Simulation summary

Compound; Theory; Volume [Å³/atom]; experiment
LiSrAlF6 (LiSAF); revPBE; 13.8; -
famatinite-type Cu3SbSe4; rev-vdW-DF2; 23.0; volume = 22.59 Å³/atom (diffraction)
NaCl-type SrS; r2SCAN0; 27.4; volume = 27.27 Å³/atom (diffraction)
full-Heusler Co2MnGe; RPBE; 12.1; -